Computed values

When Cu2HgSnSeS2Te [#8] is calculated with PBEsol, the elastic Debye temperature is 214.3 K. We ran PBEsol on Zr2CdN [#63] and found that its elastic Debye temperature is 407.2 K. When 9R-barium metagermanate is calculated with BLYP, the elastic Debye temperature is 414.4 K. When AuAg2Bi4 [#12] is calculated with PBEsol, the elastic Debye temperature is 124.7 K. When SrCa3Rh2Ag2N2 [#69] is calculated with r2SCAN, the elastic Debye temperature is 330.9 K. When NaSrSbCl6 [#149] is calculated with r2SCAN, the elastic Debye temperature is 182.3 K. We ran PBEsol on Pb2SnS3 [#71] (relaxed from the Imm2 structure) and found that its elastic Debye temperature is 246.9 K. We ran HSE06 on ZrHf2S [Cmcm] and found that its elastic Debye temperature is 308.7 K. We ran r2SCAN on CaCdV2O7 [#5] and found that its elastic Debye temperature is 385.5 K. When WMoNi2 [#123] (with the lattice vectors of WMoRu2) is calculated with PBEsol, the elastic Debye temperature is 349.2 K. When CuAl3As2Se2 [#115] is calculated with r2SCAN, the elastic Debye temperature is 351.9 K. We ran PBEsol on RhCu5 [#65] and found that its elastic Debye temperature is 352.9 K. When lutetium dicarbide [#12] is calculated with PBEsol, the elastic Debye temperature is 384.2 K. When BaGa2HfO6 [R-3] is calculated with r2SCAN, the elastic Debye temperature is 379.6 K. When IrGe [Pnma] is calculated with vdW-DF2, the elastic Debye temperature is 262.6 K. Experiment gives IrGe (Pnma) a Debye temperature of 158 K (orthorhombic MnP-type, ceramic, calorimetric, low-temperature specific heat fit below 6 K). When SrAl2S4 [I422] is calculated with LDA, the elastic Debye temperature is 372.6 K.